Calculated properties

When TaVMoC2 (space group #160) (+3% axial strain in the [1-100] direction) is calculated with r²SCAN, the DOS near E_F (about ±0.2 eV) is 0.626 states/eV per atom, the ΔE vs. the undeformed cell is 10.70 meV atom⁻¹ and the σ (uniaxial, tension positive) is 10.13 GPa.
We ran HSE on GaAlAsBi (space group #24) (using the GaAlAsSb cell parameters) and found that its calculated smallest valence-to-conduction band gap at the same k-point is 0.889 eV.
When CdZnTe2 (space group P3m1) (-1.5% biaxial strain in the (0001) plane) is calculated with PET-OMAD-S (machine-learned potential), the atomic volume is 30.4 Å³ per atom.
We ran PET-MAD-S 1.6 (machine-learned potential) on VTaC2 (space group #174) and found that its atomic volume is 10.9 Å³ per atom.
When Na5LiS6 (space group #38) is calculated with PET-OMat-S+D3(BJ) (machine-learned potential), the lowest zone-center optical phonon frequency (negative if imaginary) is -46.03 cm⁻¹.
When Sr2RuNbO6 (space group #12) (under biaxial strain of -0.8% in the (001) plane) is calculated with MACE-MPA-0 (machine-learned potential), the ΔE vs. the undeformed cell is 1.075 meV atom⁻¹ and the average in-plane normal stress (+ tensile, − compressive) is -1.647 GPa.
We ran MACE-MPA-0 (machine-learned potential) on Mn4O3S3 (space group #155) (+3% biaxial strain in (0001), no Poisson relaxation) and found that its ΔE vs. the undeformed cell is 16.11 meV atom⁻¹ and its average in-plane normal stress (+ tensile, − compressive) is 5.113 GPa.
We ran PBE+D3(BJ) on Ge5SSe9 (space group P3m1) and found that its atomic volume is 22.0 Å³ per atom.
We ran r2SCAN+D3(BJ) on SbOBr3 (space group #12) and found that its lowest zone-center optical phonon frequency (negative if imaginary) is -49.05 cm⁻¹.
When Fe2Co2PtNi7 (space group Pmm2) (+1.5% biaxial strain in the (001) plane) is calculated with GGA-PBE, the atomic volume is 11.6 Å³ per atom.
We ran GGA-PBE on CuAu-ordered InGaP2 (space group #115) (remark: without LO-TO splitting) and found that its highest-frequency Γ mode without LO–TO splitting is 326 cm⁻¹. In the lab, InGaP2 (alloy, F-43m) shows a highest zone-centre phonon of 372 cm⁻¹ (infrared transmission).
We ran DFT-LDA on In2Ga3P2As3 (space group Imm2) (remark: doubtful: the gap is so narrow that the bands may be crossed or inverted) and found that its calculated smallest valence-to-conduction band gap at the same k-point is 0.111 eV.
When CoPt2NiAl4 (space group #6) is calculated with DFT-LDA, the calculated band gap is 0.00 eV.
When InGaAl2Sb4 (space group #156) (ordered P3m1 structure with 10% unlike-atom pairs) is calculated with GGA-PBEsol, the calculated density is 4.953 g/cc, the average nearest-neighbor distance ⟨d_NN⟩ is 2.684 Å, the length of lattice vector a is 4.404 Å and the unit cell dimension c is 28.96 Å.
We ran GW (G₀W₀@PBE) on wurtzite AlP (ε = +2% along [1-100], all other strain components zero) and found that its calculated band gap is 2.60 eV. When unstrained AlP (F-43m) is measured, the band gap is 2.45 eV (300 K).
When LaPbAlSnO6 (space group #216) is calculated with MACE-MPA-0 (machine-learned potential), the atomic volume is 12.5 Å³ per atom.
We ran DFT-LDA on tetragonal HfO2 and found that its atomic volume is 10.6 Å³ per atom. When HfO2 (P21/c) is measured, the volume is 11.53 Å³/atom (diffraction).
We ran GGA-PBEsol on fluorite SrCl2 (space group #225) (using the BaCl2 cell parameters) and found that its harmonic average of the effective mass of holes over crystal directions is 1.201 m0.
When CaAg2CrF7 (space group #46) is calculated with PBE+U, the length of lattice vector a is 11.24 Å, the cell length b is 7.856 Å and the unit cell dimension c is 7.913 Å.
We ran GGA-PBEsol on In3GaO6 (space group #146) (remark: doubtful) and found that its harmonic average of the effective mass of holes over crystal directions is 1.676 m0.
When Li4ZrCO6 (space group #5) (at 16 GPa) is calculated with PET-OMat-S (machine-learned potential), the atomic volume is 9.2 Å³ per atom.
We ran SevenNet-l3i5+D3(BJ) (machine-learned potential) on 4H-SiC (relaxed from P63mc polymorph 1) and found that its atomic volume is 10.3 Å³ per atom. In the lab, SiC (R3m) shows a volume of 10.33 Å³/atom (diffraction).
When Cu3Au-type Pt3Cd is calculated with GGA-PBEsol, the atomic volume is 15.7 Å³ per atom.
We ran r²SCAN on TaNb3N4 (space group Fmm2) and found that its DOS near E_F (about ±0.4 eV) is 0.083 states/eV per atom.
When tetragonal BaNi2As2 (space group I4/mmm) is calculated with GGA-PBE, the total DOS at the Fermi energy is 0.765 states/eV per atom.
When Ta3Nb4N7 (space group #139) is calculated with GGA-PBE, the atomic volume is 10.8 Å³ per atom.
When Li (space group Im-3m) (started as bcc) is calculated with r²SCAN, the compression modulus is 13 GPa. When it is measured, the bulk modulus is 12.13 GPa (cubic, 298 K).
We ran r2SCAN+D3(BJ) on I-AuBr (space group I41/amd) (remark: doubtful: it includes the strain energy of another functional's geometry) and found that its enthalpy of formation is -0.23 eV/atom. Experimentally, AuBr (phase not stated) has a formation enthalpy of -3.34 kcal/mol (298.15 K).
We ran LAK on Ta4WTi2C7 (space group #8) (remark: doubtful: it includes the strain energy of another functional's geometry) and found that its enthalpy of formation is -0.66 eV/atom.
We ran PBE+D3(BJ) on WMo2ReS8 (space group #156) (under biaxial strain of +0.75% in the (0001) plane) and found that its length of lattice vector a is 3.171 Å, its unit cell dimension c is 23.93 Å, its calculated density is 6.520 g/cc, its average nearest-neighbor distance ⟨d_NN⟩ is 2.403 Å, its shortest center-to-vertex distance in the Mo coordination polyhedron is 2.404 Å and its first-shell Mo bond distance (max.) is 2.406 Å.
We ran GGA-PBEsol on ZrN (space group P63/mmc) and found that its DOS near E_F (about ±0.2 eV) is 0.370 states/eV per atom and its average electron speed at the Fermi level is 4.649 10⁵ m/s.
When Sc3Si2N3O4 (space group #119) is calculated with SCAN, the average electron effective mass is 0.71 m0.